DFT results

With PBE+U, we obtain for FeCsBO3 (P212121) a volume of 16.2 Å³ per atom.

With rev-vdW-DF2, we obtain for CdI2-type PtSe2 a density of states within about 0.2 eV of the Fermi level of 0.216 states/eV per atom.

Calculations on PbTlCl2Br (Pmma) with HSE06@PBE yield a theoretical smallest direct gap of 2.730 eV.

With PBEsol, we obtain for anduoite (RuAs2) a volume of 16.6 Å³ per atom. In experiments on it, the volume is 16.61 Å³/atom (diffraction).

Calculations on InBO3 (Pmmn) with PBE yield a lowest optical phonon at the zone centre (negative if imaginary) of 49.15 cm⁻¹.

With PBE+D3(BJ), we obtain for ReMoS3Te (P3m1) (P = 2 GPa) a volume of 18.3 Å³ per atom.

Calculations on Ni4PdMn3 (Cmmm) with MACE-MPA-0 (machine-learned potential) (remark: without LO-TO splitting) yield a highest zone-center phonon frequency of 261 cm⁻¹.

Calculations on GaInNSb (Pmm2) with MACE-MPA-0 (machine-learned potential) (remark: doubtful: it relaxed to a cell whose proportions differ from the given one's by over 8%; without LO-TO splitting) yield a highest zone-center phonon frequency of 441 cm⁻¹.

Calculations on a 2D form of WSe2 (+3% in-plane biaxial strain) with Stillinger-Weber (force field) (remark: without LO-TO splitting) yield a highest zone-center phonon frequency of 364 cm⁻¹.

With PBEsol, we obtain for alpha-Ge3N4 (P = 4 GPa) a lowest optical phonon at the zone centre (negative if imaginary) of 108.7 cm⁻¹.

Calculations on TiO2 (P3221) (biaxially strained by +0.8% in the (0001) plane) with Buckingham (force field) yield a volume of 21.5 Å³ per atom. As measured, unstrained TiO2 (P42/mnm) has a volume of 10.40 Å³/atom (diffraction).

With LDA, we obtain for rhombohedral LaAlO3 (R-3c) (+3% biaxial strain in the (0001) plane) a strain normal to the (0001) plane of -1.379 %.